At the HSE06+D3 level, α-diniobium carbide in Pnma, no. 62 shows a cell parameter a of 10.781 Å, a b-axis lattice constant of 3.036 Å and a unit-cell parameter c of 4.896 Å.
When NiGa (Pm-3m) is measured, a = 2.88 Å (CsCl type). According to AM05, beta-NiGa has a cell parameter a of 2.871 Å.
At the HSE06+D3 level, scheelite-type lithium gadolinium fluoride shows a calculated minimum vertical gap between the valence and conduction bands of 10.13 eV.
When TiO2 (I41/amd) is measured, the highest zone-centre phonon is 639 cm⁻¹ (anatase, powder, Raman). According to r2SCAN, anatase (titanium dioxide) (remark: without LO-TO splitting) has a highest Γ-point phonon frequency of 631 1/cm.
At the revTPSS level, TiRh in P4/mmm shows a magnetization M of 0.00 μB per atom.
As measured, WC (P-6m2) has a bulk modulus of 439 GPa (hexagonal). At the vdW-DF-cx level, hexagonal tungsten carbide in P-6m2, no. 187 shows a B_0 of 404 GPa.
As measured, YS (Fm-3m) has a C44 of 30 GPa. According to PBEsol, rock-salt YS in Fm-3m has a c33 of 259 GPa, a c44 of 23.8 GPa and a c66 of 23.8 GPa.
Measurements on SbSeI (Pnma) find a volume of 31.15 Å³/atom (diffraction). At the HSE06+D3 level, SbSeI in Pnma shows an average volume per atom of 29.5 Å³ per atom.
At the BLYP level, Hg7InS6Cl5 in P-1 (remark: it relaxed far from the starting structure) shows a cell parameter a of 8.023 Å, a b-axis lattice constant of 11.662 Å, a unit-cell parameter c of 14.730 Å, an α of 111.68 °, a beta of 108.48 ° and a unit cell angle ∠(a, b) of 88.36 °.
In experiments on Na2ZnGe2S6 (Cc), the volume is 22.68 Å³/atom (293 K, diffraction). According to PBEsol, Na2ZnGe2S6 in Cc, no. 9 has an average volume per atom of 22.9 Å³ per atom.
According to r2SCAN+U, Ba2Cu3O4Cl2 in I4/mmm, no. 139 has a magnetization M of 0.09 μB per atom.
According to r2SCAN, Cs2ZnGe3S8 in P21/c, no. 14 (remark: it relaxed far from the starting structure) has an atomization energy per atom of 3.56 eV/atom.
At the MS2 level, α-dysprosium(III) sulfide shows an E_f of -2.22 eV/atom.
At the r2SCAN level, Ti2GaN MAX phase shows a c11 of 328 GPa, a c12 of 81.4 GPa, a c33 of 302 GPa, a c44 of 130 GPa and a c66 of 123 GPa.
In experiments on CoPt3 (Pm-3m), the C44 is 102 GPa (L12 ordered (Cu3Au type), single crystal, 300 K, inelastic neutron scattering). At the BEEF-vdW level, CoPt3 in Pm-3m, no. 221 shows a c33 of 285 GPa, a c44 of 106 GPa and a c66 of 106 GPa.
According to revTPSS, orthorhombic calcium zirconate in Pnma, no. 62 has a calculated VBM–CBM gap of 4.12 eV.
In experiments on CrSb2 (Pnnm), the Debye temperature is 291.1 K (single crystal, calorimetric, T^3 fit of low-temperature heat capacity). According to SCAN, chromium diantimonide in Pnnm, no. 58 has a longitudinal acoustic velocity (v_L) of 4.31 km s⁻¹, a speed of sound (shear) of 2.53 km s⁻¹ and a θ_Debye of 292 K.
Measurements on HgSO4 (Pmn21) find a volume of 12.59 Å³/atom (diffraction). According to r2SCAN, mercuric sulfate in Pmn21, no. 31 has an average volume per atom of 12.8 Å³ per atom.
At the BEEF-vdW level, SrAuSi3 in I4mm, no. 107 shows an average volume per atom of 19.8 Å³ per atom.
According to vdW-DF-cx, Tl3TaS4 in I-43m, no. 217 has an E_f of -0.67 eV/atom.
In experiments on CaZn2N2 (P-3m1), the band gap is 1.9 eV (crystalline CaZn2N2, powder, 300 K, optical absorption). According to PBE0, CaZn2N2 in P-3m1 (on the r2SCAN structure) has a calculated VBM–CBM gap of 2.55 eV.
At the HSE06 with spin-orbit coupling level, LuCd4O(BO3)3 in Cm (on the r2SCAN structure) shows a calculated minimum vertical gap between the valence and conduction bands of 3.86 eV.
According to HISS, Li2WO3(TeO3) in P21/c, no. 14 (structure relaxed at the r²SCAN level) has a calculated VBM–CBM gap of 5.55 eV.
Experimentally, MgWO4 (P2/c) has a = 4.689, b = 5.675, c = 4.929 Å (on the paper's own axes). At the PBE+U level, wolframite-type magnesium tungstate shows a cell parameter a of 4.739 Å, a b-axis lattice constant of 5.743 Å, a unit-cell parameter c of 4.986 Å and a beta of 90.81 °.